First-principles data

formula, symmetry, system, measured, theory, calculated band gap [eV]
In3P2As, P3m1, -, -, DFT-LDA, 0.17
PbSi4C5, I-4, -, -, DFT (PBEsol), 1.84
PtPdSe3S, No. 4, "[010] axis strained by +3%, remaining dimensions unchanged", -, HSE06@PBE, 0.91
Ca4NSbBr2, No. 119, at a pressure of 4 GPa, -, DFT (PBE), 1.23
B1 aluminum monophosphide, -, -, AlP (phase not stated): band gap 2.5 eV (rounded value), LDA (VWN), 0.00
AlB3N4, Pmm2, at 1.5 GPa, -, HSE06 hybrid DFT, 4.13
PtGe (platinum monogermanide), No. 216, -, "PtGe (Pnma): band gap 0 eV (a metal, no gap)", WC, 0.00
Si6Ge3CSn2, No. 8, "biaxial ε∥ = -2.25%, (001) plane", -, DFT (PBE), 0.00